BaCaTi2O6 (space group P4/mmm, No. 123), -0.8% uniaxial deformation along [110]
functional: PBE
strain energy per atom: 0.728 meV/atom
uniaxial stress (tension positive): -2.174 GPa

CSi7 (space group R3), -0.5% uniaxial strain along [11-20]
functional: MEAM (force field)
V/N: 15.7 A^3/atom

stishovite (SiO2) (space group P42/mnm)
functional: HSE06
calculated energy gap: 7.11 eV
experiment: optical gap = 8.75 eV (single crystal, 290 K, optical absorption threshold)

In2GaAlO6 (space group P-6m2), -0.75% biaxial strain in the (0001) plane
functional: PBE+D3
electron effective mass m*: 0.24 m_0

rock-salt NZr, +2% isotropic strain within the (001) plane
functional: PET-OMAD-S (machine-learned potential)
remark: without LO-TO splitting
highest phonon wavenumber at q = 0 (without LO–TO splitting): 507 cm⁻¹

B1 PbTe, uniaxially strained by -1.2% along [001]
functional: PBEsol
ρ$_{calc}$: 8.442 g/cc
mean nearest-neighbor separation: 3.179 Å
smallest first-neighbour distance of lead: 3.179 Å
longest center-to-vertex distance in the Pb coordination polyhedron: 3.218 Å
average lateral strain: 0.035 %
experiment: unstrained PbTe (altaite, Fm-3m): density = 8.2459 g/cm³ (298 K, X-ray)

Ga$_{2}$InN$_{3}$ (space group Cm)
functional: PBE
V/N: 13.1 A^3/atom

GeMoSi$_{3}$Ta (space group Amm2), +1.5% isotropic strain within the (001) plane
functional: PBE
calculated energy gap: 0.00 eV